Calculated properties

r2SCAN+U predicts that NiV2O6 [C2/m] has a shear modulus of 40 GPa and a Young's modulus of 100 GPa. hybrid DFT (HSE06) gives NaTlBaO3 [C2/c] a computed band gap of 2.40 eV. DFT (r2SCAN) predicts that the point defect Zn(i) in Ni7Pt3 [Pmm2] (remark: with one Ni atom pushed out of its site, with the framework broken) has a binding energy of one added Zn atom of -2.24 eV. DFT (r2SCAN) gives the (010) surface of Ba16Cu32O31Se [Imm2] a surface energy of 0.90 J/m2. DFT (r2SCAN) gives the (10-12) surface of ZrTaB4 [P6/mmm] an adsorption energy of H by r2SCAN of -0.82 eV, an adsorption energy of OH by r2SCAN of -1.508 eV and an adsorption energy of H less that of OH by r2SCAN of 0.69 eV. r2SCAN+U+rVV10 gives Mo7TeBr16Cl8 [Cm] a volume of 28.9 Å³/atom. DFT (r2SCAN) predicts that AgPd5Se8 [F-43m] has a density of 7.00 g/cm³, an energy above competing phases of 35 meV/atom, a cohesive energy of 3.41 eV/atom and a states at Fermi level of 0.45 per eV per atom. DFT (r2SCAN) predicts that Li5Tl2 [R-3m] has an elongation of the equilibrium shape of 1, a flatness of the equilibrium shape of 1.04, a share of the equilibrium shape on its main form of face of 30 %, a mean surface energy of the equilibrium shape of 0.61 J/m², a formation energy of a 5 nm particle of -0.180 eV per atom and a sphericity of the equilibrium shape of 0.95. r2SCAN+rVV10 predicts that Hf2Se3 [Cc] has a magnetic moment of 0.00 μB/atom. a fit to the RPA's screening (on r2SCAN's bands) predicts that In6TeO12 [R-3] has an inverse range of the screening of 1.42 Å⁻¹. DFT (r2SCAN) gives Ba2ZrO3 [Immm] a magnetic moment of 0.00 μB/atom. hybrid DFT (HSE06) gives Ga2Se5 [C2/m] a computed band gap of 1.86 eV. HSE06+D3 gives BSe [R-3m] a volume of 15.4 Å³/atom. DFT (r2SCAN) predicts that Cu3Ru4O12 [Im-3] (wavelength: 633, thickness: 10) has a yellowness b* of -1, a chroma C* of 3, a share of sunlight that a flat surface absorbs of 65 %, a transmittance of daylight through a film 10 nm thick of 52 %, a width of the hyperbolic range of photon energy of 0.00 eV and a contrast of the reflectance between polarisations at 633 nm of 0 points. DFT (r2SCAN) gives CaZn2F6 [P-31m] a formation energy of -3.13 eV/atom. r2SCAN+rVV10 gives the (101) surface of SrZrO3 [Cmcm] (remark: the crystal distorts in a learned potential) a semilocal ionisation energy of 6.41 eV and a semilocal electron affinity of 2.30 eV. DFT (r2SCAN) predicts that IrSn2 [Fm-3m] has a magnetic moment of 0.00 μB/atom. HSE06, as a correction to r2SCAN+rVV10 gives the (0001) surface of HgP [R-3m] an ionisation energy by HSE06 of 4.84 eV and an electron affinity by HSE06 at the most stable face of 4.52 eV. DFT (r2SCAN) predicts that Ag2HgF5 [C2/c] has a formation energy of -1.37 eV/atom. DFT (r2SCAN) gives the point defect V(Ni)[0] in Rb2NiAs2 [Cmcm] a change of the net moment by a vacancy of 0.00 μB. r2SCANh gives Zn8Al15RhO32 [R-3m] a formation energy of -2.83 eV/atom. DFT (r2SCAN) predicts that CoSn-type NiIn has a volume of 17.0 Å³/atom. DFT (r2SCAN) gives the point defect V(Cr)[0] in MgInCrS4 [Imma] a change of the net moment by a vacancy of 4 μB. In the lab, BaTaO2N (cubic perovskite, Pm-3m) shows a band gap of 1.8 eV (powder, diffuse reflectance). hybrid DFT (HSE06) predicts that BaTaO2N [P4/mmm] has a computed band gap of 1.55 eV.